DFT results

* orthorhombic CrSbS3 (space group Pnma): r²SCAN (remark: the magnetic order is undecided) max. atomic moment 2.76 μB, net magnetization 0.33 T, energy of the lowest non-ferromagnetic order relative to the ferromagnetic state 1 meV per magnetic atom [measured: ordered moment 2.37 μB (for Cr, neutron powder diffraction)]
* trigonal SrGaSbO (space group P3m1): r²SCAN theoretical density 5.18 g/cm^3, energy of cohesion 4.13 eV/atom
* tetragonal ordered Ta0.4Nb0.6 (space group I4/mmm): r²SCAN spectral bandwidth of optical hyperbolicity 0.00 eV, C* value in CIELAB colour space 4, color coordinate L* 75, a* 3, CIE b* -3, lowest plasma energy ħω_p over all polarisations 7.37 eV
* trigonal Ba2SrSi6 (space group P-3m1): isotropic Eliashberg theory in PBEsol isotropic Eliashberg Tc 0.1 K
* trigonal Li6PdSi2 (space group P3m1): r²SCAN theoretical density 2.72 g/cm^3, energy of cohesion 2.86 eV/atom, total DOS at the Fermi energy 0.35 per eV per atom
* orthorhombic Ho2Ni3B6 (space group Cmmm): r²SCAN V/N 10.3 Å^3/atom
* cubic LuOs3B (space group Pm-3m): r²SCAN (remark: the magnetic order is undecided) max. atomic moment 0.11 μB, net magnetization 0.09 T, absolute DOS spin polarization at EF 27 %, energy of the lowest non-ferromagnetic order relative to the ferromagnetic state 0.6 meV per magnetic atom
* hexagonal YIr3BeSi (space group P-6m2): r²SCAN theoretical density 12.72 g/cm^3, E_compound − E_competing phases 27 meV atom⁻¹, energy of cohesion 6.57 eV/atom, total DOS at the Fermi energy 0.40 per eV per atom
* tetragonal TlGe2IBr4 (space group I4/mcm): r2SCAN+rVV10 magnetic moment 0.00 μ_B/atom
* monoclinic TaSe3 (space group P2_1/m): r²SCAN formation energy from the elements -0.70 eV/atom
* monoclinic AlMoO4 (space group C2/m): r2SCAN+D4 formation energy from the elements -2.66 eV/atom
* monoclinic B2S3 (space group P2_1/c): HSE06 theoretical minimum direct band gap 3.27 eV
* CsAu2Bi (space group P4/nmm): r2SCAN+rVV10 magnetic moment 0.00 μ_B/atom
* rhombohedral AgSbSe2 (space group R-3m): HSE06 V/N 23.9 Å^3/atom
* cubic Cu6SnWSe8 (space group F-43m): r²SCAN optical permittivity ε_opt 9.24, wavenumber of the softest optical phonon 45 1/cm, highest Γ-point phonon frequency including LO–TO splitting 288 1/cm, greatest of the three principal refractive indices 3.04, mean Born dynamical charge on W 0.10 e
* chalcopyrite CuBS2: r²SCAN theoretical density 4.08 g/cm^3, E_compound − E_competing phases -15 meV atom⁻¹